Computed values

- hexagonal Ni2Si3 (No. 194): MS2 heat of formation -0.25 eV per atom
- rhombohedral LaLiTe2 (No. 166): hybrid DFT (HSE06) theoretical smallest direct gap 2.635 eV
- rhombohedral Mg2SrAs2O8 (No. 148): MACE-MPA-0 (machine-learned potential) atomic volume 12.6 Å³ per atom
- Rb4SeTe (R-3m): vdW-DF3-opt1 heat of formation -1.08 eV per atom
- Sr2Ni2OSe2F2 (I4/mmm), at 12 GPa: PET-OMat-S (machine-learned potential) atomic volume 14.9 Å³ per atom
- hexagonal TiTaCN (No. 187): DFT (PBEsol) compression modulus 282 GPa
- hexagonal Al4SiC4 (No. 186), uniaxial strain ε = +1.5% along [11-20]: AM05 theoretical smallest direct gap 1.636 eV; vs measured: unstrained Al4SiC4 (hexagonal wurtzite-type Al4SiC4, P63mc): smallest direct gap = 3.2 eV (phase modulated spectroscopic ellipsometry)
- hexagonal AlCuCa (No. 187): DFT (PBEsol) heat of formation -0.17 eV per atom
- hexagonal SnAu4La (No. 191): DFT (PBEsol) atomic volume 21.5 Å³ per atom
- tetragonal Ga2InLuN4 (No. 82): DFT (PBEsol) atomic volume 13.5 Å³ per atom
- WPt3 (Pm-3m): rev-vdW-DF2 heat of formation -0.04 eV per atom
- orthorhombic Zn2Hg2MgSe5 (No. 44): PET-OMAD-S (machine-learned potential) heat of formation -0.58 eV per atom
- Al2O3 (R3m): DD-r2SCANH theoretical smallest direct gap 8.005 eV; vs measured: Al2O3 (α (sapphire), R-3c): band gap = 8.8 eV
- AgInSn (P42/mmc): PET-MAD-S 1.6 (machine-learned potential) shear modulus (VRH average) 9.87 GPa, modulus of elasticity (Hill average) 28.03 GPa, elastic constant C11 69.04 GPa, elastic constant C12 55.16 GPa, elastic constant C13 50.85 GPa, elastic constant C33 74.02 GPa
- tetragonal AlNi6As (No. 123): rev-vdW-DF2 heat of formation -0.34 eV per atom
- tetragonal InV2 (No. 139), uniaxial strain ε = -1.5% along [001]: hybrid DFT (HSE06) atomic volume 15.6 Å³ per atom
- rhombohedral Ga2Bi2STe5 (No. 160): DFT (LDA) electronic density of states near the Fermi level (within about 0.2 eV) 0.203 states/eV per atom
- tetragonal AlInZnS4 (No. 82): MS1 heat of formation -0.89 eV per atom
- orthorhombic AlRbS2 (No. 40): hybrid DFT (HSE06) atomic volume 32.5 Å³ per atom
- monoclinic Al4GeO8 (No. 12), uniaxial strain ε = +1% along [100]: DFT (PBEsol) lowest zone-centre optic mode frequency (negative when imaginary) 166.3 1/cm, mean high-frequency relative permittivity 3.258, orientationally averaged refractive index in the long-wavelength limit 1.805
- MgY2ZrN4 (I-42m), on the lattice of MgIn2ZrN4: DFT (LDA) theoretical smallest direct gap 2.034 eV
- orthorhombic Hf2PbCaO6 (No. 44), keeping the SrPbHf2O6 lattice: hybrid DFT (HSE06) theoretical smallest direct gap 4.639 eV
- monoclinic InSbS3 (No. 12), +0.5% equibiaxial strain in (100): PET-MAD-S 1.6+D3(BJ) (machine-learned potential) atomic volume 24.2 Å³ per atom
- Zr6RhNi (Pm-3), on the lattice of Nb6RhNi: DFT (r2SCAN) (remark: doubtful) electron-phonon coupling constant λ 1.117, mean free path le of conduction electrons at 300 K 1.510 nm
- orthorhombic CaN6 (No. 70): hybrid DFT (HSE06) theoretical smallest direct gap 4.806 eV
- Ti2Sn (I4/mmm), +3.6% shear strain between [001] and [100]: hybrid DFT (HSE06) theoretical band gap 0.00 eV
- rhombohedral Al4InSb4As (No. 160): MS2 atomic volume 29.0 Å³ per atom
- monoclinic NaK2RbBr4 (No. 10): r2SCAN+D3(BJ)-ATM total (electronic + ionic) dielectric constant 6.2
- cinnabar-type CdTe (P3121): Stillinger-Weber (force field) lowest zone-centre optic mode frequency (negative when imaginary) 22.36 1/cm
- omega-titanium, uniaxial strain ε = -1.2% along [1-100]: hybrid DFT (HSE06) (remark: without LO-TO splitting) maximum zone-center phonon frequency (no LO-TO splitting) 252 1/cm
- tetragonal PdNaCsH2 (No. 107), -0.75% equibiaxial strain in (001): r2SCAN+D3(BJ)-ATM atomic volume 21.6 Å³ per atom
- trigonal Ga3InTe3S (No. 156), +1% equibiaxial strain in (0001): rVV10 (remark: without LO-TO splitting) maximum zone-center phonon frequency (no LO-TO splitting) 265 1/cm